First-principles data

compound & symmetry & system & functional & remark & result & expt. \\
\hline
wurtzite aluminum antimonide & P6$_{3}$mc, No. 186 & under biaxial strain of -3% in the (0001) plane & GLLB-SC & - & electron effective mass 0.30 mₑ & unstrained AlSb (F-43m): electron mass = 0.3 m_e (approximate) \\
MoWFe$_{2}$Ga$_{4}$Ge$_{4}$ & I-42m, No. 121 & - & r2SCAN & doubtful: it includes the strain energy of another functional's geometry & formation energy 0.05 eV atom⁻¹ & - \\
titanium trialuminide & Pmm2, No. 25 & - & PBEsol & - & transverse sound velocity v$_{t}$ of the polycrystalline aggregate 4.466 km s⁻¹; Debye temperature from elastic constants 586.2 K & TiAl3 (I4/mmm): Debye temperature = 681 K (single crystal, 295 K, from elastic constants, ultrasonic velocities) \\
phenacite-type germanium nitride & - & under biaxial strain of +3% in the (0001) plane & MACE-MPA-0+D3(BJ) (machine-learned potential) & - & energy difference ΔE with respect to the unstrained lattice 23.52 meV per atom; average in-plane stress (tensile positive) 9.796 GPa & - \\
AsGaSc$_{2}$N$_{4}$ & Pm, No. 6 & - & LDA & - & mean atomic volume 12.8 A^3/atom & - \\
Fe$_{3}$Ni$_{3}$AlSb & Amm2, No. 38 & - & SevenNet-l3i5 (machine-learned potential) & - & G$_{VRH}$ 46.33 GPa; E$_{VRH}$ 126.7 GPa; ν (Hill average) 0.367; polycrystalline P-wave velocity 5.209 km s⁻¹; transverse sound velocity v$_{t}$ of the polycrystalline aggregate 2.387 km s⁻¹; Debye temperature from elastic constants 344.5 K & - \\
WTiV$_{2}$O$_{8}$ & P2/m, No. 10 & pressure: 8 GPa & PBE & - & maximum first-shell V–neighbour separation r$_{max}$ 2.003 Å; dilatation ΔV/V -3.490 % & - \\
MnCoB$_{4}$ & Pmm2, No. 25 & under biaxial strain of +1.2% in the (001) plane & CHGNet 0.3.0 (machine-learned potential) & - & energy difference ΔE with respect to the unstrained lattice 2.561 meV per atom; average in-plane stress (tensile positive) 4.216 GPa & - \\
Cd$_{2}$SnSe$_{2}$Te & I4/mmm, No. 139 & - & r2SCAN & - & D(E) averaged from about 0.2 eV below to about 0.2 eV above E$_{F}$ 0.181 states/eV per atom & - \\
RuCo$_{2}$NiSi$_{8}$ & P2/m, No. 10 & under biaxial strain of +0.5% in the (001) plane & GFN1-xTB (tight binding) & - & mean atomic volume 14.6 A^3/atom & - \\
CrFeB$_{8}$ & P2/m, No. 10 & under biaxial strain of +1.2% in the (001) plane & PBEsol & doubtful: the average over energy may be far from the value at the Fermi level itself, and can even change the other way & D(E) averaged from about 0.2 eV below to about 0.2 eV above E$_{F}$ 0.196 states/eV per atom & - \\
C15 ZrZn$_{2}$ & - & - & SCAN & - & D(E) averaged from about 0.2 eV below to about 0.2 eV above E$_{F}$ 1.228 states/eV per atom & - \\
CaSrHfZrO$_{6}$ & F-43m, No. 216 & - & LDA & - & formation energy -3.64 eV atom⁻¹ & - \\
3R-molybdenum diselenide & - & (0001) biaxial strain, ε$_{∥}$ = +1.5%, ε$_{⊥}$ = 0 & PBE+D3(BJ) & without LO-TO splitting & highest-frequency Γ mode without LO–TO splitting 341 cm⁻¹ & MoSe2 (bilayer, P63/mmc): highest zone-centre phonon = 354 cm⁻¹ (few layers, 2 layers, 4 K, near-resonant Raman) \\
Sr2CuCl4I2 & I4/mmm & at 4.5 GPa & r2SCAN+SOC & - & D(E) averaged from about 0.2 eV below to about 0.2 eV above E$_{F}$ 0.220 states/eV per atom & - \\
cesium lead iodide & Pm-3m, No. 221 & cell parameters taken from CsPbBr$_{3}$ & PET-OMAD-S (machine-learned potential) & - & K$_{0}$ 38 GPa & unstrained CsPbI3 (Pnma): bulk modulus = 14 GPa (powder, synchrotron XRD in a diamond anvil cell) \\